Calculated properties

formula; symmetry; theory; remark; formation energy [eV/atom]; measured
V6MoFe; P4/mmm; HSE; doubtful: it includes the strain energy of another functional's geometry; 0.04; -
MnMoTaV; P42/mmc; GGA-PBEsol; -; -0.13; -
Ga2Sr3O6; I4/mmm; TM; -; -2.53; -
Na2AgAuTe2; Ama2; HSE; doubtful: it includes the strain energy of another functional's geometry; -0.62; -
MgAg2SiS4; Pmn21; LAK; doubtful: it includes the strain energy of another functional's geometry; -0.85; -
YbCsBr3; Pm-3m; r2SCAN+SOC; -; -2.44; -
IrKS2; P-3m1; SevenNet-0 (machine-learned potential); -; -0.62; -
SnAu; P4/mmm; GGA-PBEsol; -; -0.06; SnAu (P63/mmc): formation enthalpy -30.5 kJ/mol (at 273 K, by metal solution calorimetry)
GaBiAg2Se4; C2/m; PET-OMat-S (machine-learned potential); -; -0.25; -
Mn2La3N3P2; I4/mmm; HSE; -; -1.06; -
AlGa3N2P2; Pm; GGA-PBEsol; -; -0.44; -
ZrS2; Pmmn; r²SCAN; -; -1.56; ZrS2 (α, P-3m1): formation enthalpy -577.39 kJ/mol (298 K)